Computed values

[LAK] zirconium(III) nitride (ZrN) (#189): density of states within about 0.2 eV of the Fermi level = 0.645 states/eV per atom
[PBEsol] EuCu2Sn2 (#12), on the lattice of CaCu2Sn2 (remark: without LO-TO splitting): highest zone-center phonon = 219 cm⁻¹
[LDA] AgBSe2 (#12): density of states within about 0.2 eV of the Fermi level = 0.287 states/eV per atom
[r2SCAN] MgPb4TeS3Se (#8): volume = 27 Å³ per atom
[SevenNet-0 (machine-learned potential)] Sc6TeS12 (#148): elastic constant C44 = 25.69 GPa, Poisson's ratio (Hill average) = 0.354, longitudinal speed of sound in a polycrystal = 5.588 km/s, transverse speed of sound in a polycrystal = 2.653 km/s, elastic Debye temperature = 321.6 K
[r²SCAN+SOC] MgFe2O3 (#12), at 4.5 GPa (remark: not the ground state): magnetic moment = 0.0 μB per atom
[r2SCAN] TaZnAl2 (I-4m2): density of states within about 0.2 eV of the Fermi level = 0.315 states/eV per atom, mean Fermi velocity = 6.006 10⁵ m/s
[r2SCAN] zinc-blende mercury(II) telluride, -3% biaxial strain in the (001) plane: energy relative to the unstrained cell = 7.771 meV/atom, mean in-plane stress, positive in tension = -1.208 GPa
[PBEsol] MnP-type tungsten monophosphide (#62), +2% uniaxial strain along [100], other dimensions held: phonon-limited resistivity at 300 K = 39 μΩ cm; vs lab value: unstrained WP (orthorhombic MnP-type (B31), Pnma): resistivity 40 μΩ cm (single crystal, 295 K, four-probe resistivity)
[mBEEF] scandium orthoniobate (ScNbO4) (#88) (remark: doubtful): hole mass (harmonic mean over directions) = 1.978 m_e
[evGW0@PBEsol] ordered Sc0.25Al0.75N (#156): computed band gap = 4.7 eV
[PBEsol+DMFT] TaGa2Co (F222): largest lasting moment of a d shell in the paramagnet = 0.307 μB, largest instantaneous moment of a d shell = 1.510 μB, mass enhancement of the quasiparticles = 1.349
[PBEsol] MgCd2BeS4 (#6): hole mass (harmonic mean over directions) = 0.535 m_e, shear modulus (Hill average) = 22.04 GPa, Young's modulus (Hill average) = 59.34 GPa, Poisson's ratio (Hill average) = 0.346, longitudinal speed of sound in a polycrystal = 4.979 km/s
[HSE06] Mg2Pt3Zn3 (#38): computed band gap = 0.0 eV
[rev-vdW-DF2] Ba2LaPt3Sn3 (R32) (remark: doubtful: the cell and its end members may not have kept one structure): energy of mixing from BaPtSn and LaPtSn in the P-6m2 structure = 34.09 meV/atom
[MACE-MPA-0 (machine-learned potential)] MgZn5S2Se2Te2 (#5): shear modulus (Hill average) = 21.00 GPa, Young's modulus (Hill average) = 55.27 GPa, highest zone-centre vibration of the computed cell = 289.8 cm⁻¹, energy of mixing from Mg3SSeTe and Zn3SSeTe in the Imm2 structure = -8.008 meV/atom, Poisson's ratio (Hill average) = 0.316, longitudinal speed of sound in a polycrystal = 4.128 km/s
[PBEsol] Mg2In2O5 (#160): electron effective mass = 0.24 electron masses
[r²SCAN+D3(BJ)] AlGaSnI6 (#146), +0.5% uniaxial strain along [1-100] (remark: without LO-TO splitting): highest zone-center phonon = 375 cm⁻¹
[r2SCAN] Sr2OIBr (Ima2), +1.5% biaxial strain in the (100) plane, other dimensions held (remark: without LO-TO splitting): highest zone-center phonon = 468 cm⁻¹
[revTPSS] PbSn3Te4 (Cmmm): formation energy = -0.3 eV per atom
[LDA] B2 PdAl (#221), -1.2% biaxial strain in the (001) plane (remark: doubtful: the k-mesh, or the interpolation on it, may be too coarse): energy relative to the unstrained cell = 0.716 meV/atom, mean in-plane stress, positive in tension = -1.270 GPa
[PET-MAD-S 1.6+D3(BJ) (machine-learned potential)] ScInGa2N4 (P2/m), +3% uniaxial strain along [001]: volume = 11 Å³ per atom
[PBEsol] Ga2TaAsO8 (#65), -3.6% biaxial strain in the (010) plane: computed smallest direct gap = 1.687 eV
[HSE06] YSc2AlN4 (R-3m), at 3 GPa: volume = 11 Å³ per atom